With HSE06, we obtain for MnP-type zirconium monotelluride [Pnma] a density of states within about 0.2 eV of the Fermi energy of 0.320 states/eV per atom. Calculations on a freestanding sheet of trigonal MgMn$_{2}$O$_{8}$ [P$\bar{3}$m1] (1 layer) with r²SCAN+D3(BJ) (remark: doubtful) yield a m$_{e}$* of 5.16 m_e. With HSE06, we obtain for orthorhombic ZrPdIn$_{2}$ [Cmcm] a calculated energy band gap of 0.00 eV. Calculations on monoclinic CuSnSbSe$_{3}$ (010) [P2$_{1}$/m] (10.0 Å film) with PBEsol+U (remark: doubtful: it includes the strain energy of another functional's geometry) yield a surface formation energy of 0.38 J m⁻². With r2SCAN, we obtain for a neutral Co vacancy (Vac$_\text{Co}$) (site 7 of 7) in orthorhombic V$_{3}$Co$_{13}$ [Amm2] (32-atom cell, V-rich) (remark: doubtful: it includes the strain energy of another functional's geometry) a formation energy E$_{f}$ of 1.53 eV. With LDA, we obtain for the (100) surface of CaPd2Sn [Pmmn] (11.4 Å film) a density of states within about 0.2 eV of the Fermi energy of 0.461 states/eV per atom. With r2SCAN, we obtain for orthorhombic La$_{2}$Pd$_{2}$SiGe$_{3}$ [Amm2] a formation enthalpy of -0.88 eV/atom. With LDA, we obtain for rhombohedral Zr$_{2}$S$_{3}$ [R$\bar{3}$] a density of states within about 0.2 eV of the Fermi energy of 0.452 states/eV per atom. Calculations on a neutral Ge vacancy (V$_\text{Ge}$) (5-fold site) in tetragonal SrZn$_{4}$Ge$_{3}$ [P4/mmm] (32-atom cell) with PBEsol yield a density of states within about 0.4 eV of the Fermi energy of 0.243 states/eV per atom. Calculations on In substituting for Al (In$_\text{Al}$) in monoclinic Sc$_{2}$GaAlN$_{4}$ [P2/m] (1 in 4) with PET-MAD-S 1.6 (machine-learned potential) yield a ΔE$_{sub}$ of 3.35 eV. With r2SCAN, we obtain for Ir substituting for Pt (Ir$_\text{Pt}$) in a sheet of PtSe$_{4}$ (1 in 4) a unit-cell parameter a of 5.000 Å, a cell parameter along the b axis of 6.890 Å, a thickness between the outermost atoms of 3.816 Å, a mean dopant–neighbour distance over the 6 closest atoms of 2.487 Å and a change in the in-plane area per atom of -1.238 %. Calculations on tetragonal ordered Cu$_{4}$Sn$_{0.5}$Ge$_{0.5}$ [P422] with LDA (VWN) (remark: doubtful: it includes the strain energy of another functional's geometry) yield a mixing enthalpy with respect to P4/nbm Cu$_{4}$Ge and P4/nbm Cu$_{4}$Sn of 16.13 meV atom⁻¹. With HSE12, we obtain for triclinic Co$_{2}$Pt$_{3}$NiCu$_{2}$ [P$\bar{1}$] a magnetic moment per atom of 0.71 μ_B/atom. Calculations on CsC [Pnma] with HSE06 (remark: doubtful: the cell isn't fully relaxed) yield a calculated energy band gap of 4.29 eV. Calculations on tetragonal Sc$_{3}$Ir$_{2}$Zn (101) [P4/mmm] (9.1 Å film) with v2-sregTM yield a work function φ of 3.71 eV. With PET-OMAD-S (machine-learned potential), we obtain for a neutral Mg vacancy (V$_\text{Mg}$) (11-fold site) in orthorhombic Mg$_{8}$Au$_{3}$Bi$_{2}$ [Cmmm] (26-atom cell, from the pure elements) a formation energy E$_{f}$ of 1.34 eV. Calculations on rhombohedral AgNCO [R$\bar{3}$] with HSE06 yield a unit-cell parameter a of 16.11 Å and a cell length c of 5.765 Å. Experiment gives AgNCO (R-3) a = 15.39, c = 5.713 Å (diffraction). With LDA, we obtain for L12 MnPt$_{3}$ [Pm$\bar{3}$m] a density of states within about 0.4 eV of the Fermi energy of 0.913 states/eV per atom, a spin polarization near the Fermi level of 43.62 % and a largest on-site spin moment of 3.558 μ_B. Experiment gives it an ordered moment of 3.72 μB (for Mn, Mn site, incompletely ordered alloy, polarized neutron diffraction). Calculations on Sr2RuH6 [Fm-3m] with TM yield a calculated smallest valence-to-conduction band gap at the same k-point of 2.371 eV. Calculations on the (110) surface of Fe4Pt [I4/m] (9.2 Å film) with HSE06 yield a work function φ of 3.50 eV. With PBEsol, we obtain for a neutral Ba vacancy (V$_\text{Ba}$) in rhombohedral BaCoF$_{6}$ [R$\bar{3}$m] (32-atom cell, from the pure elements) (remark: doubtful) a formation energy E$_{f}$ of 11.77 eV. With r²SCAN+SOC, we obtain for orthorhombic ZrNb$_{3}$Ta$_{2}$Au$_{4}$ [Amm2] a calculated energy band gap of 0.00 eV. With PBEsol, we obtain for cubic YPo [Fm$\bar{3}$m] a B$_{0}$ of 59 GPa. With PBEsol, we obtain for Si substituting for Ni in Ni2GeO4 [Fd-3m] (1 in 8) (remark: doubtful: the moment doesn't fit the electron count, so bands are partly filled on this k-mesh) a total magnetization of the cell of 12.21 μ_B and a largest on-site spin moment of 1.473 μ_B. Calculations on a neutral La-on-Zn antisite (site 2 of 3) in MgLa2Pt3Zn4 [P-4m2] (30-atom cell, from the pure elements) with PBEsol yield a formation energy E$_{f}$ of 0.57 eV. With HSE06, we obtain for Pb substituting for Na (Pb$_\text{Na}$) in orthorhombic CsNa$_{2}$H$_{3}$ [Immm] (1 in 18) a calculated occupied-unoccupied gap of 1.404 eV, a total magnetization of the cell of 1 μ_B and a largest on-site spin moment of 0.249 μ_B. With r2SCAN, we obtain for Si substituting for O (Si$_\text{O}$) in tetragonal cadmium indium oxide (CdIn$_{2}$O$_{4}$) [I4$_{1}$/amd] (1 in 16) (remark: doubtful: the moment doesn't fit the electron count, so bands are partly filled on this k-mesh) a total magnetization of the cell of 1.888 μ_B and a largest on-site spin moment of 0.411 μ_B. With r²SCAN+D3(BJ)-ATM, we obtain for tetragonal Cs$_{3}$TaO$_{4}$ (100) [I$\bar{4}$2m] (15.3 Å film) a VBM depth below vacuum of 4.77 eV. Calculations on a neutral Rh vacancy (V$_\text{Rh}$) (5-fold site) in tetragonal CaRh$_{2}$Al$_{2}$ [P4/nmm] (30-atom cell, from the pure elements) with vdW-DF2 (remark: doubtful: it includes the strain energy of another functional's geometry) yield a formation energy E$_{f}$ of 2.17 eV. With PBEsol, we obtain for the neutral N self-interstitial (N$_\text{i}$) in tetragonal Zr$_{2}$N$_{2}$O [I4/mmm] (25-atom cell) a total magnetization of the cell of 1 μ_B and a largest on-site spin moment of 0.298 μ_B. With vdW-DF3-opt1, we obtain for the neutral In self-interstitial (In$_\text{i}$) in monoclinic Sr$_{6}$AgIn [C2/m] (32-atom cell) a density of states within about 0.4 eV of the Fermi energy of 0.970 states/eV per atom. Calculations on a (110) thin film of Ir$_{2}$ZnAl (about 13 Å thick, with Cu for the outermost Ir) with PBEsol yield a work function φ of 4.77 eV.